Calculated properties

compound & space group & system & method & result & measured \\
\hline
LiLaSi2O6 & C2/c & - & r2SCAN meta-GGA & net spin moment 0.0 μB per atom & - \\
SnP2O6Cl2 & P-3 & - & r2SCAN+rVV10 & B_0 15 GPa & - \\
Sr2RhTaO6 & P2_1/c & - & DFT (PBE) & formation enthalpy -2.5 eV per atom & - \\
Sc6Ta3N7 & P-3m1 & no spin & r2SCAN meta-GGA & formation enthalpy -1.8 eV per atom & - \\
Bi2Ge3Te6 & Cm & - & r2SCAN+D4 & mean atomic volume 32 Å3/atom & Bi2Ge3Te6 (R3m): volume = 28.37 Å³/atom (diffraction) \\
Na2BiSb & P2_12_12_1 & - & r2SCAN+rVV10 & B_0 20 GPa & - \\
MgZnSbN3 & Cc & - & r2SCAN meta-GGA & formation enthalpy -0.3 eV per atom & - \\
Li2BeSiO4 (lithium beryllium silicate) & C222_1 & - & r2SCAN meta-GGA & mean atomic volume 9 Å3/atom & Li2BeSiO4 (Pc): volume = 8.88 Å³/atom (diffraction) \\
SrSnN2 & I-42d & - & HSE06 hybrid DFT & calculated energy gap 2.3 eV & - \\
Cs2LiMnO4 & Pmn2_1 & - & r2SCAN+U & formation enthalpy -1.8 eV per atom & - \\
PbSe & C2/m & - & DFT (PBE) & crystallographic density D_x 7.26 g/cc; energy above the convex hull of competing phases 97 meV atom⁻¹; cohesion energy 3.25 eV per atom & PbSe (Fm-3m): density = 8.15 g/cm³ (300 K), cohesive energy = 523 kJ/mol, or 2.71 eV per atom (heats of formation) \\
Pb4SnTe5 & R-3m & - & HSE06 hybrid DFT & calculated energy gap 0.9 eV & Pb0.8Sn0.2Te (alloy, Fm-3m): band gap = 0.21 eV (300 K, p-type, electrolyte contact, near-surface region, capacitance-voltage extrapolation) \\